DFT results

DFT (LDA) predicts that Cu2CdSnSSe3 in Cm has a computed VBM–CBM gap of 0.0 eV.

vdW-DF3-opt2 predicts that Au2AgSn in P4/mmm, No. 123 has a computed VBM–CBM gap of 0.0 eV.

B3LYP predicts that AlSiP in P3m1, No. 156 ((0001) in-plane biaxial strain of -4.5%, no out-of-plane cell relaxation) has a computed VBM–CBM gap of 2.0 eV.

B1WC predicts that ThOHI in R-3m, No. 166 has a computed VBM–CBM gap of 3.8 eV.

DFT (LDA) gives Zr3AlC2 in P63/mmc, No. 194 (lattice parameters set to Ti3AlC2 values) a computed VBM–CBM gap of 0.0 eV.

HSEsol predicts that PdNi2Ga in P4/mmm, No. 123 ((110) in-plane biaxial strain of +1.6%, no out-of-plane cell relaxation) has a computed VBM–CBM gap of 0.0 eV.

DFT (LDA) gives Zr2MoAu in Fm-3m, No. 225 a computed VBM–CBM gap of 0.0 eV.

DFT-HSE06 predicts that BaAgSi6 in P4/mmm, No. 123 has a computed VBM–CBM gap of 0.0 eV.

DFT-HSE06 gives B7N5Sb2 in I-4m2 a computed VBM–CBM gap of 0.0 eV.

PBEsol+D3(BJ) predicts that Na2AgCl3 in Immm (+1% biaxial strain in the (001) plane) has a computed VBM–CBM gap of 2.4 eV.

DFT-HSE06 gives InGaZnO4 in R3m (-4.5% uniaxial strain along [11-20], other dimensions held) a computed VBM–CBM gap of 3.1 eV. In the lab, unstrained InGaZnO4 (R-3m) shows a band gap of 3.27 eV (powder, optical gap).

SCAN+rVV10 gives BaHfTe3 in R-3c a computed VBM–CBM gap of 0.2 eV.

DFT (LDA) gives CaGe4O9 in C2, No. 5 (+1% isotropic strain within the (010) plane) a computed VBM–CBM gap of 3.4 eV.

DFT-PBEsol predicts that SrYGa in P4/nmm, No. 129 has a computed VBM–CBM gap of 0.0 eV.

OFR2 gives Zr3N2 in R-3m, No. 166 a computed VBM–CBM gap of 0.0 eV.

N12-SX predicts that Re3Se4Te2 in P-3m1, No. 164 has a computed VBM–CBM gap of 0.0 eV.